Computed values

* Hf2ZrTiO8 (space group Cm), -2% biaxial strain in the (010) plane: SevenNet-0 (machine-learned potential) ΔE vs. the undeformed cell 11.19 meV/atom, ⟨σ∥⟩ (tension positive) -6.727 GPa
* Fe2CoNi (space group P2/m), -2% uniaxial strain along [010]: PET-OMat-S (machine-learned potential) average volume per atom 11 A^3/atom
* hexagonal diamond tin: GFN1-xTB (tight binding) C44 17.53 GPa, VRH Poisson's ratio 0.340, empirically estimated Vickers hardness 3.135 GPa, longitudinal wave speed cL in a polycrystal 3.870 km s⁻¹, polycrystalline transverse sound velocity 1.907 km s⁻¹, θD from elastic constants 195.8 K; vs measured: Sn (I41/amd): Poisson's ratio = 0.34 (298 K), Vickers hardness = 5 kgf/mm² (typical value), transverse speed of sound = 1.67 km/s (polycrystal, 295 K); Sn (phase not stated): longitudinal speed of sound = 3.32 km/s (bulk (plate) velocity); Sn (β, white, I41/amd): Debye temperature = 196 K (0 K)
* ScTaO4 (space group Cmc21), at 10 GPa: PBEsol (remark: doubtful) electron effective mass 1.75 m0
* lanthanum lutetium oxide (space group P3m1), +1.6% uniaxial strain along [0001]: PBE unit cell dimension a 3.751 Å, c-axis length 6.092 Å, mass density 8.094 g/cm3, d_max from O to its first coordination shell 3.146 Å, mean lateral strain ε_lat -0.341 %
* Ge2HfSnO6 (space group P4/mmm): PBE electron effective mass 0.30 m0
* Zn2GeSiN4 (space group Pc), +0.5% biaxial strain in the (100) plane: PBEsol theoretical electronic band gap 2.4 eV
* Hf3Co3Ge2Si (space group P-62m): PET-OMat-S (machine-learned potential) (remark: without LO-TO splitting) highest phonon wavenumber at q = 0 (without LO–TO splitting) 331 1/cm
* ordered Sn0.25Si0.25Ge0.5 (space group Fmm2): GFN1-xTB (tight binding) average volume per atom 27 A^3/atom
* GaNbC2 (space group P63mc), +3% biaxial strain in the (11-20) plane: PBEsol strain perpendicular to the (11-20) plane -2.485 %
* Hf9Fe8Ni3 (space group I4/m): PBE magnetic moment 0.1 μB/atom
* In3Al3P5As (space group Pmm2): r2SCAN electron effective mass 0.33 m0
* AgHgIn6 (space group P-6m2): PBEsol average volume per atom 24 A^3/atom
* MgInAlO4 (space group Imma), +1% uniaxial strain along [001]: PBEsol d_max from Al to its first coordination shell 1.987 Å, mean lateral strain ε_lat -0.373 %
* ordered W0.5Mo0.5Ru3 (space group P-6m2), +2% biaxial strain in the (0001) plane: PBEsol unit cell dimension a 5.550 Å, c-axis length 4.262 Å, mass density 12.95 g/cm3, mean distance to the closest neighbouring atom 2.665 Å, d_min(Ru–first shell) 2.662 Å, d_max from Ru to its first coordination shell 2.785 Å
* Zn5S4Te (space group I-4m2): HSE06 theoretical electronic band gap 1.9 eV